Computed values

laffittite (AgHgAsS3), -0.8% biaxial strain in the (010) plane by HSE06@PBE => calculated band gap 2.12 eV [measured: unstrained AgHgAsS3 (Cc): optical gap 1.9 eV (at an unstated temperature)]
1T-TiSe2, +1.5% biaxial strain in the (0001) plane, other dimensions held by r2SCAN => calculated band gap 0.00 eV [measured: unstrained TiSe2 (P-3m1): band gap 0.07 eV]